DFT results

Calculations on the rhombohedral GeSe(112̄0) surface (15.7 Å thick film) with DFT-PBE yield an E_vac − E_CBM of 4.02 eV. Measurements on GeSe (Pnma) find an electron affinity of 4.27 eV (ionisation energy less the band gap).
Calculations on a neutral silicon-site vacancy (next to 1 C) in CGe₂Si₃ in #156 (calculated in a cell of 24 atoms) with DFT-PBEsol yield a largest atomic shift in the host crystal of 0.390 Å.
With rev-vdW-DF2, we obtain for a freestanding sheet of MoS₄W in #59 (2L) an E_vac − E_CBM of 4.35 eV.
With MS2, we obtain for Al₅As₄P in #119 (remark: doubtful: it includes the strain energy of another functional's geometry) a formation energy from the elements of -0.63 eV per atom.
Calculations on Cu3Se2 in P-421m with rVV10 yield a near-Fermi-level density of states (DOS, window half-width ≈ 0.2 eV) of 0.817 states/eV per atom.
Calculations on the D019 AlZr₃(0001) surface (5.0 Å thick film) with DFT (r2SCAN) yield a workfunction of 4.08 eV.
With DFT-PBEsol, we obtain for the InN₂Sc(112̄0) surface in #156 (3.5 Å thick film) a surface energy per unit area of 1.43 J/m^2.
Calculations on zirconium at the titanium position in C₃Hf₂Ti in #164 (1-in-4 replacement) with optB88-vdW (remark: doubtful: it includes the strain energy of another functional's geometry) yield a substitution energy E_sub of -0.06 eV.
Calculations on the (11-20) surface of CuPt-ordered GaInAs2 in R3m (6.2 Å film) with optB88-vdW yield an E_vac − E_CBM of 4.72 eV.
With DFT-PBE, we obtain for a (100) slab of Ga₂O₃ (ca. 12 Å thick) a calculated bandgap energy of 2.03 eV.
Calculations on a sheet of WMoO6 in Pmc21 (1 layer) with HSE06@PBE yield a calculated smallest direct gap of 3.780 eV.
Calculations on hexagonal O₃W in #191 with DFT-PBEsol yield an average volume per atom of 15.1 Å3/atom. As measured, it has a volume of 14.99 Å³/atom (diffraction).
With PBE+D3(BJ), we obtain for a freestanding sheet of S₃Ti in #11 (1-layer) an E_vac − E_VBM of 5.38 eV.
Calculations on a freestanding sheet of rucklidgeite (Bi₂PbTe₄) (2L) with DFT (r2SCAN) yield an E_vac − E_VBM of 5.16 eV.
With DFT (r2SCAN), we obtain for Y substituting for Mg in MgCd2ZnO4 in Pm (1 in 4) a lattice parameter along the a axis of 5.490 Å, a length of lattice vector b of 3.445 Å, a lattice constant c of 6.088 Å, an average distance from the dopant site to its 4 nearest neighbors of 2.150 Å and a per-atom volume change ΔV/V_0 of 2.991 %.
With PBE+D3(BJ), we obtain for Ga₂SeTe in #164 a lattice parameter along the a axis of 3.929 Å, a lattice constant c of 16.23 Å, a crystallographic density D_x of 5.297 g/cm^3, an average nearest-neighbor distance of 2.511 Å and an average layer-to-layer distance of 8.114 Å.